First-principles data

LDA gives In2Ga2N3F3 (space group R3, No. 146) a conduction-band effective mass of 0.17 m0. PET-MAD-S 1.6 (machine-learned potential) predicts that the rubidium sodium sulfide RbNa5S6 (space group Amm2, No. 38) has an atomic volume of 25 Å3/atom. PBEsol+D4 gives tetragonal strontium acetylide (space group I4/mmm, No. 139) (uniaxial [110] strain of +1.5%) (remark: without LO-TO splitting) a highest optical phonon frequency at Γ of 1867 cm⁻¹. In the lab, unstrained SrC2 (I4/mmm) shows a highest zone-centre phonon of 1850 cm⁻¹ (powder). LDA predicts that MnP-type PtGe (space group Pnma) (+0.75% biaxial strain in the (001) plane) has a maximum first-shell Pt–neighbour separation r_max of 2.955 angstrom and a strain component in the direction normal to (001) of -0.809 %. r2SCAN gives Cs2SiCl2F4 (space group I4/mmm, No. 139) ((110) plane strained biaxially by +0.5%) a strain component in the direction normal to (110) of -0.380 %. PBE gives ε-dititanium nitride (space group P42/mnm, No. 136) (uniaxial [100] strain of -3%) a lowest ω_opt(Γ) (< 0 if imaginary) of 95.43 cm⁻¹. HSE06@PBE predicts that SnSi7C8 (space group Pm) has a calculated minimum direct energy gap of 2.473 eV. PBE gives cubic gallium mononitride ((110) plane strained biaxially by +2%) a calculated VBM–CBM gap of 1.4 eV. In experiments on unstrained GaN (zincblende, F-43m), the band gap is 3.3 eV (0 K). PBEsol gives TiTaC2 (space group P4/mmm) an atomic volume of 10 Å3/atom. LDA predicts that Sr2TiSnO6 (space group Pmm2) has a calculated VBM–CBM gap of 2.2 eV. optB88-vdW gives the platinum telluride PtTe (space group R-3m, No. 166) a density of electronic states g(E) within roughly 0.2 eV on either side of the Fermi level of 0.516 states/eV per atom and a mean carrier speed at the Fermi energy of 7.231 10⁵ m/s. Tersoff (force field) predicts that Ge11Si (space group Cm) (-1% biaxial strain in the (010) plane) has an atomic volume of 22 Å3/atom. PBEsol predicts that TaNbCo6 (space group P4/mmm) (+4.5% uniaxial strain along [001], other dimensions held) has an average nearest-neighbour interatomic distance of 2.535 angstrom, a shortest Nb nearest-neighbour distance of 2.535 angstrom and a maximum first-shell Nb–neighbour separation r_max of 2.592 angstrom. MACE-MPA-0 (machine-learned potential) predicts that TiW2NbCo8 intermetallic (space group R3m, No. 160) has a single-crystal elastic constant C44 of 86.66 GPa. r2SCAN predicts that the titanium molybdenum aluminum carbide Ti3Mo3Al2C4 (space group P3m1, No. 156) has an atomic volume of 12 Å3/atom. GFN1-xTB (tight binding) gives α-trisilicon tetranitride (uniaxial [1-100] strain of -3%) a calculated VBM–CBM gap of 5.2 eV. As measured, unstrained Si3N4 (P31c) has an optical gap of 5.6 eV (powder, diffuse reflectance edge). PBE predicts that ScHf2V (space group Pmm2) has a net magnetic moment μ of 0.2 Bohr magnetons per atom. PBEsol gives BaFe2PAs (space group I4mm, No. 107) a density of electronic states g(E) within roughly 0.2 eV on either side of the Fermi level of 0.563 states/eV per atom. rigid-ion Morse (force field) predicts that the copper zinc tin oxide Cu2ZnSnO4 (space group P-3m1, No. 164) ((0001) plane strained biaxially by -2.4%) has an E_strain of 11.40 meV atom⁻¹ and an average in-plane normal stress (+ tensile, − compressive) of -6.061 GPa. PW91 gives Cd2BeS2Se (space group Imm2) a calculated minimum direct energy gap of 1.629 eV. r2SCAN predicts that bcc cobalt metal (remark: doubtful: the cell is unstable against strain in DFT) has a longitudinal wave velocity of the polycrystalline aggregate of 6.142 km s⁻¹, a transverse sound velocity v_t of the polycrystalline aggregate of 3.351 km s⁻¹ and a θ_D^el of 501.1 K. As measured, Co (P63/mmc) has a transverse speed of sound of 3.1 km/s (293 K). As measured, Co (hcp, P63/mmc) has a longitudinal speed of sound of 5730 m/s (293 K) and a Debye temperature of 445 K. PBEsol predicts that the cesium copper selenide Cs3Cu8Se6 (space group C2/m, No. 12) has a shortest Cu nearest-neighbour distance of 2.353 angstrom and a maximum first-shell Cu–neighbour separation r_max of 3.011 angstrom. PW91 predicts that WMoCuAl5 intermetallic (space group P4/mmm, No. 123) ((001) plane strained biaxially by -1.6%) has an E_strain of 8.945 meV atom⁻¹ and an average in-plane normal stress (+ tensile, − compressive) of -6.255 GPa. r2SCAN gives BaMnInF7 (space group C2/c) a maximum local spin moment of 4.600 Bohr magnetons.